Simulation summary

When a Fe_Ti center in monoclinic barium orthotitanate (on 1 of 4 sublattice sites) is calculated with PBEsol+SOC, the net spin moment of the cell is 3.996 μB, the largest spin moment on one atom is 2.876 μB and the largest orbital moment on one atom, in size is 0.015 μB.

When tetragonal intermetallic TiVAl2 (I4/mmm) is calculated with PET-OMat-S (machine-learned potential) (remark: without LO-TO splitting), the highest zone-center phonon is 341 cm-1.

We ran GGA-PBEsol on the rhombohedral intermetallic Ba2NiZn (11-20) surface (R3m) (6.5 Å thick film) and found that its density of states within about 0.2 eV of the Fermi level is 0.939 states/eV per atom.

When the (001) surface of PtPd6Au2 (C2/m) (15.8 Å film) is calculated with HSE, the work function is 5.2 eV.

When a V_In^0 center (next to 4 P) in orthorhombic As2Ga3In3P4 (Pmm2) (24 atoms per supercell, pure elements as reference) is calculated with GGA-PBEsol (remark: doubtful), the formation energy is 4.2 eV.

We ran r²SCAN on a Hg_Ga center in monoclinic indium gallium telluride In3Ga2Te5 (C2/m) (on 1 of 6 sublattice sites) and found that its substitution energy is 0.1 eV.

When tetragonal AsBaCaF (P4/nmm) is calculated with r²SCAN, the computed band gap is 1.8 eV.

We ran HISS on a Cd_Zn center (5-fold site) in tetragonal lanthanum zinc aluminum germanide La2Zn3AlGe4 (P-4m2) (dopant: Cd, 8.33%) and found that its density of states within about 0.4 eV of the Fermi level is 0.279 states/eV per atom.

When the (11-20) surface of Pt2AgB (R3m) (4.5 Å film) is calculated with r²SCAN, the surface energy is 1.4 J/m2.

We ran SevenNet-l3i5 (machine-learned potential) on the monoclinic cadmium tin zinc oxide CdSnZnO3 (010) surface (P21/m) (4.4 Å thick film) and found that its surface energy is 0.4 J/m2.

When the (11-20) surface of YHfPt4Ga2 (P-6m2) (10.7 Å film) is calculated with HISS (remark: doubtful: it includes the strain energy of another functional's geometry), the surface energy is 1.7 J/m2.

We ran GGA-PBEsol on a V_Al^0 center in C15 Al2Sc (Fd-3m) (supercell size: 24 atoms) and found that its density of states within about 0.4 eV of the Fermi level is 0.702 states/eV per atom.

We ran GGA-PBEsol on the tetragonal potassium cadmium arsenide KCdAs (100) surface (P4/nmm) (6.8 Å thick film) and found that its surface energy is 0.5 J/m2.

When monoclinic barium monoaluminate (BaAl2O4) (P21/m) is calculated with GGA-PBEsol, the volume is 12 Å³/atom. In the lab, BaAl2O4 (P6322) shows a volume of 14.88 Å³/atom (diffraction).

We ran PET-MAD-S 1.6 (machine-learned potential) on monoclinic As3Nb4PRh4 (Pm) and found that its volume is 15 Å³/atom.

When the (110) surface of HgPb2Br4 (C2/m) (8.4 Å film) is calculated with HSEsol, the computed band gap is 3.2 eV.

We ran r²SCAN on triclinic Cd2SSe3Sn (P1) and found that its hole mass (harmonic mean over directions) is 0.358 m_e and its energy of mixing from Cd2SnSe4 and Cd2SnS4 in the I-4 structure is 1.978 meV/atom.

We ran LDA on a 2D sheet of rhombohedral BiSbSe2Te (R3m) (1 monolayer) and found that its formation energy is -0.2 eV/atom.

We ran r2SCAN+SOC on Zr4PdAg (P4/mmm) and found that its density of states within about 0.2 eV of the Fermi level is 0.496 states/eV per atom.

When the (110) surface of Pb3S2Br2 (C2/m) (8.0 Å film) is calculated with LDA (remark: doubtful: it includes the strain energy of another functional's geometry), the surface energy is 0.3 J/m2.

When tetragonal lanthanum nickel germanide LaNi4Ge2 (I4/mcm) is calculated with MACE-MPA-0 (machine-learned potential), the elastic constant C44 is 34.17 GPa, the Poisson's ratio (Hill average) is 0.368, the longitudinal speed of sound in a polycrystal is 4.603 km/s, the transverse speed of sound in a polycrystal is 2.104 km/s and the elastic Debye temperature is 285.7 K.

When the monoclinic titanium manganese oxide TiMnO4 (001) surface (P2/c) (4.9 Å thick film) is calculated with LDA (remark: not the ground state), the magnetic moment is 0.5 μB/atom.

We ran r2SCAN+D3(BJ) on a Li_W center in 2H-tungsten disulphide (on 1 of 8 sublattice sites) (remark: doubtful: the moment doesn't fit the electron count, so bands are partly filled on this k-mesh) and found that its computed gap between filled and empty levels is 0.000 eV.

We ran r²SCAN on a V_As^0 center in tetragonal As2In4NP (P-42m) (supercell size: 32 atoms) and found that its density of states within about 0.4 eV of the Fermi level is 0.198 states/eV per atom.

When the hcp tin (11-20) surface (P63/mmc) (6.7 Å thick film) is calculated with HSE (remark: doubtful), the density of states within about 0.2 eV of the Fermi level is 0.299 states/eV per atom.

When orthorhombic Al8Co3RuTa2Ti2 (Fmm2) is calculated with r²SCAN, the density of states within about 0.4 eV of the Fermi level is 0.626 states/eV per atom and the energy of mixing from TiTaCo2Al4 and TiTaRu2Al4 in the P4mm structure is 6.316 meV/atom.

We ran GGA-PBEsol on a Ta_Sc center in tetragonal intermetallic YSc2Pt9 (P4/mmm) (on 1 of 4 sublattice sites) and found that its density of states within about 0.4 eV of the Fermi level is 0.522 states/eV per atom.

We ran OFR2 on the tetragonal intermetallic RhPd5 (101) surface (P4/mmm) (10.6 Å thick film) (remark: doubtful) and found that its density of states within about 0.2 eV of the Fermi level is 2.113 states/eV per atom.

We ran MACE-MPA-0 (machine-learned potential) on tetragonal intermetallic Ru4FeAl5 (P4/mmm) and found that its volume is 13 Å³/atom.

We ran GGA-PBEsol on the (101) surface plane of tetragonal lanthanum niobate (LaNbO4) (I41/a) (9.7 Å thick film) and found that its surface energy is 1.0 J/m2.

We ran GGA-PBEsol on a neutral F vacancy (site 1 of 2) in Li2PbF6 (R3) (36-atom cell) and found that its computed widest gap near the Fermi level is 3.178 eV and its computed gap between filled and empty levels is 0.383 eV.

We ran GGA-PBEsol on a Sb_Zn center in tetragonal GeO8SnZn4 (I-4m2) (on 1 of 8 sublattice sites) and found that its lattice constant a is 6.035 Å, its lattice constant c is 8.989 Å, its mean distance from the doped site to its 6 nearest neighbours is 2.231 Å and its change in volume per atom is 6.280 %.